DFT results

Sb2CrO2S3 (space group I4/mmm), spin-polarized, FM / hybrid DFT (HSE06) / net magnetic moment: 0.28 μB/atom
cubic inverse perovskite Ca3GeO, external pressure of 3 GPa / DFT (r2SCAN) / volume: 20.1 Å³/atom; vs experimental value: Ca3GeO (Pm-3m) at ambient pressure: volume = 21.14 Å³/atom (diffraction)
Cr3Ge5Se2Te6 (space group Cm) / PET-OMat-S (machine-learned potential) (remark: without LO-TO splitting) / highest zone-center phonon frequency: 195 cm-1
C18H4Cl4As4S4 (space group P-1), external pressure of 2 GPa / r2SCAN+D3(BJ) / lattice constant a: 6.774 Å / lattice constant b: 8.059 Å / density: 2.716 g/cm³ / mean distance to the nearest neighbour: 1.452 Å / shortest distance from H to its first shell of neighbours: 1.079 Å / longest distance from H to its first shell of neighbours: 1.082 Å
VPtSe3Te (space group Cm), (100) biaxial strain, ε = +3% / MS-PBEl / calculated band gap: 0.00 eV
RbKSc2P2O (space group I4mm) / vdW-DF-C09 (remark: doubtful: it includes the strain energy of another functional's geometry) / formation energy: -1.68 eV/atom
CoPt3Ni4 (space group C2/m) / HSEsol / density of states within about 0.2 eV of the Fermi level: 0.324 states/eV per atom / spin polarisation near the Fermi level: -24.40 % / largest spin moment on one atom: 2.220 μB
FeCo2Ni2 (space group R3m), (0001) biaxial strain, ε = +1.5% / DFT-PBEsol / net magnetic moment: 1.41 μB/atom
Cu2InGaS4 (space group I-42m), external pressure of 3 GPa / DFT (r2SCAN) / hole mass (harmonic mean over directions): 0.383 m_e
Sc2Sn3N4 (space group P-3m1) / rSCAN / volume: 14.5 Å³/atom
YAlN2 (space group C2/m), on the lattice of YScN2 / DFT (r2SCAN) / calculated smallest direct gap: 2.095 eV
MoZrNbN2 (space group R3m) / DFT (r2SCAN) / volume: 12.6 Å³/atom